MgO (Fm-3m): theory against experiment

Lattice thermal conductivity at 300 K
- calculated, Boltzmann equation in PET-OMat, on a structure that the potential relaxed and DFT didn't, by the Boltzmann equation in a learned potential: 44.6 W/(m K)
- calculated, Boltzmann equation in PET-MAD, on a structure that the potential relaxed and DFT didn't, by the Boltzmann equation in a learned potential: 53.96 W/(m K)
- lab: 36 W/(m K) (thermal conductivity, filler material)
- lab: 40 W/(m K) (thermal conductivity, ceramic, 298 K, approximate typical value, dense, fine-grained)

Volume
- calculated, a learned potential, on a structure that the potential relaxed and DFT didn't, by a learned potential, on a structure that it relaxed and DFT didn't: 9.16 Å³/atom
- lab: 9.34 Å³/atom (diffraction)

Band gap
- calculated, HSE06: 6.69 eV
- calculated, r2SCAN+rVV10: 5.78 eV
- calculated, dielectric-dependent hybrid r2SCAN: 8.80 eV
- lab: 7.8 eV (direct)
- lab: 7.5 eV (cubic)
- lab: 7.77 eV (reflectance)